Ba₂PbSnO₆ (barium lead tin oxide) (P4/mmm) | PW91 | V/N: 15.9 A^3/atom
HfTi7N8 (P2/m), -0.5% biaxial strain in the (100) plane | PBEsol | V/N: 9.5 A^3/atom
Ta3SbO10 (Pmm2) | PBEsol | V/N: 13.8 A^3/atom
WN₂ (tungsten dinitride) (P6̄m2), -1% uniaxial strain along [1-100] | PBEsol | V/N: 9.4 A^3/atom; vs experiment: unstrained WN2 (R-3m): volume = 13.18 Å³/atom (diffraction)
In₃Al₄P₃As₄ (R3m), +1.6% biaxial strain in the (0001) plane | PBEsol | V/N: 24.5 A^3/atom
Mo₃WSe₈ (molybdenum tungsten selenide) (Pmm2), -1.5% biaxial strain in the (010) plane | PBE+D3(BJ) | V/N: 19.2 A^3/atom
wurtzite indium arsenide | PBEsol | V/N: 28.2 A^3/atom; vs experiment: InAs (F-43m): volume = 27.79 Å³/atom (diffraction)
Mg-La compound Mg₇La (P4/mmm), +1% biaxial strain in the (001) plane | PBEsol | V/N: 24.8 A^3/atom
ThSbSe (P4/nmm) | r2SCAN | V/N: 26.9 A^3/atom
SiGe₃O₈ (Cmmm) | SevenNet-l3i5 (machine-learned potential) | V/N: 9.2 A^3/atom
Ta3Nb3Pb2 (R32) | PBE | V/N: 19.4 A^3/atom
Ca-In compound Ca₂In (Pnma), +2% biaxial strain in the (001) plane | r2SCAN | V/N: 33.1 A^3/atom; vs experiment: unstrained Ca2In (Pnma): volume = 32.53 Å³/atom (diffraction)
Fe-Au-Sn compound Fe₉AuSn₂ (Cmmm) | PBEsol | V/N: 13.0 A^3/atom
Ni₃Zn₃GaSb (nickel zinc gallium antimonide) (Amm2), +2.4% biaxial strain in the (001) plane | PBEsol | V/N: 13.7 A^3/atom
SnRuAs₂ (tin ruthenium arsenide) (R3m), at 0.5 GPa | TPSS | V/N: 24.2 A^3/atom
Ag5In3Sb4 (Pmm2) | PBEsol | V/N: 22.7 A^3/atom
MnIn₂O₄ (manganese indium oxide) (Fd3̄m), -1.5% biaxial strain in the (001) plane | PET-OMat-S (machine-learned potential) | V/N: 13.6 A^3/atom
ZrPtS₄ (zirconium platinum sulfide) (P2/m), +1.5% biaxial strain in the (100) plane | rev-vdW-DF2 | V/N: 20.7 A^3/atom
Ta₂NbN₃ (tantalum niobium nitride) (P6̄), -3.6% biaxial strain in the (0001) plane | PBE | V/N: 11.0 A^3/atom
Hf₃SnO₈ (hafnium tin oxide) (Pmm2) | PBE | V/N: 11.4 A^3/atom
FePtAs (iron platinum arsenide) (P6̄2m) | PET-OMat-S (machine-learned potential) | V/N: 14.9 A^3/atom
Mn-Fe-Ni compound MnFe₂Ni₉ (P3̄m1), -0.75% biaxial strain in the (0001) plane | MEAM (force field) | V/N: 11.1 A^3/atom
LiHgPO4 (Pnma) | SevenNet-0 (machine-learned potential) | V/N: 12.6 A^3/atom; vs experiment: LiHgPO4 (P-421m): volume = 12.14 Å³/atom (293 K, diffraction)
W₃SnS₆Se₂ (Pm) | PBE+D3(BJ) | V/N: 19.4 A^3/atom